Computed values

formula & space group & case & experiment & method & remark & result \\
\hline
CaGaLiN2 & P21/c, no. 14 & - & - & PET-OMat-S (machine-learned potential) & - & volume 12.0 Å³/atom \\
Ba6O5F & C2/m & N substituting for O (site 3 of 3), 1 in 15 & - & PBEsol & - & density of states within about 0.4 eV of the Fermi level 0.150 states/eV per atom \\
CdS2TeZn2 & P3m1, no. 156 & (11-20) surface plane, 4.1 Å slab & - & r2SCAN+D3(BJ) & - & electron affinity 3.27 eV \\
NbV2 & P63/mmc & - & - & HSE06 & doubtful: it includes the strain energy of another functional's geometry & formation energy -0.10 eV/atom \\
RbAu2AsS4 & I222 & - & - & GAM & - & mean electron effective mass 0.51 m_e \\
LaZn4 & Cmcm, no. 63 & neutral Zn vacancy (VZn) (site 1 of 3), simulation box of 30 atoms & - & HSE06 & - & density of states within about 0.4 eV of the Fermi level 0.504 states/eV per atom \\
NbAu2Ag & P4/mmm & - & - & rMS-RPBEl & doubtful: it includes the strain energy of another functional's geometry & formation energy -0.16 eV/atom \\
CaMnCl6 & C2 & sheet, 2 layers & - & HISS & - & net magnetic moment 0.38 μB/atom \\
MgZnO2 & Pmmn & - & - & PET-OMAD-S+D3(BJ) (machine-learned potential) & - & volume 9.3 Å³/atom \\
Mn3O6W & R-3, no. 148 & - & Mn3O6W (Ni3TeO6-type, R3): ordered moment 4.2 μB (for Mn, 5 K, neutron powder diffraction) & LDA+U & not the ground state & largest spin moment on one atom 4.466 μB \\
Co2SnGe & P21/c & (001) surface, 8.1 Å film & - & HSE06 & - & work function 4.47 eV \\
CuSr2 & I4/mmm, no. 139 & (100) surface plane, 9.5 Å slab & - & HISS & - & work function 2.94 eV \\
La3Pt8Y & Cm, no. 8 & Hf replacing La (HfLa) (next to 4 La and 12 Pt), 1 in every 9 substituted & - & TM & doubtful: the average over energy may be far from the value at the Fermi level itself, and can even change the other way & density of states within about 0.4 eV of the Fermi level 0.525 states/eV per atom \\
CsPbAs & R3m & - & - & LDA & - & calculated band gap 0.50 eV \\
AlPt8 & I4/mmm, no. 139 & (100) surface plane, 12.4 Å slab & - & PBEsol & - & density of states within about 0.2 eV of the Fermi level 1.137 states/eV per atom \\
Cs2PdTe2 & Immm & (100) surface, 8.1 Å film & - & LDA & doubtful: it includes the strain energy of another functional's geometry & surface energy 0.53 J/m2 \\
Rh2O3(II)-type Fe2O3 & Pbcn & (100) surface, 3.4 Å film & - & LDA & - & density of states within about 0.2 eV of the Fermi level 0.911 states/eV per atom; spin polarisation near the Fermi level -11.55 %; largest spin moment on one atom 3.095 μB \\
Au4LaMgZn2 & R-3m, no. 166 & Mn replacing Mg (MnMg), 1 in every 4 substituted & - & AM05 & - & density of states within about 0.4 eV of the Fermi level 0.447 states/eV per atom; spin polarisation near the Fermi level -5.65 %; net spin moment of the cell 4.016 μB; largest spin moment on one atom 3.863 μB \\
Hf2Co2In & P4/mbm & - & - & PBEsol & - & formation energy -0.38 eV/atom \\
monoclinic magnesium wolframate & - & Sr replacing Mg (SrMg), 1 in every 4 substituted & undoped MgWO4 (wolframite, monoclinic, P2/c): band gap 4.06 eV & HISS & - & calculated widest gap near the Fermi level 5.715 eV; calculated gap between filled and empty levels 5.715 eV \\
AsAuLa & P63/mmc, no. 194 & (11-20) surface plane, 6.6 Å slab & - & PBEsol & - & density of states within about 0.2 eV of the Fermi level 0.591 states/eV per atom \\
uranium difluoride dioxide (UO2F2) & - & 2D sheet & - & HISS & - & electron affinity 4.43 eV \\
HfSSe & P-1, no. 2 & Cl replacing S (ClS), 1 in every 12 substituted & - & rev-vdW-DF2 & doubtful & substitution energy -0.19 eV \\
LaPtPdIn & P63mc & (10-10) surface, 12.0 Å film & - & r2SCAN & - & surface energy 1.38 J/m2 \\
Mg6Sc6TiZr2 & Fmmm, no. 69 & - & - & r2SCAN & - & mean distance from Ti to its 12 nearest neighbours 3.150 Å \\
CaCuP2 & Cmcm, no. 63 & - & - & HSE06 & doubtful: it includes the strain energy of another functional's geometry & formation energy -0.59 eV/atom \\
Cu2Se3Si & Cmc21, no. 36 & Bi replacing Si (BiSi), 1 in every 6 substituted & - & BEEF-vdW & doubtful: it includes the strain energy of another functional's geometry & substitution energy 0.91 eV \\
CaMgS2O8 & P-3m1 & Au substituting for Mg, 1 in 6 & - & PBEsol+U & - & net spin moment of the cell 1 μB; largest spin moment on one atom 0.500 μB \\
Bi2GeRh3 & Cmc21, no. 36 & (100) surface plane, 11.6 Å slab & - & r2SCAN+SOC & - & density of states within about 0.2 eV of the Fermi level 0.631 states/eV per atom \\
AsBaCu & I41md, no. 109 & (110) surface plane, 6.2 Å slab & - & r2SCAN & - & ionization energy 3.10 eV \\
CrNi5Zn4 & P4/mmm, no. 123 & - & - & MACE-MPA-0 (machine-learned potential) & without LO-TO splitting & highest zone-center phonon frequency 249 cm-1 \\
Cu2Y3 & Cmmm, no. 65 & - & - & PBEsol & - & volume 23.1 Å³/atom \\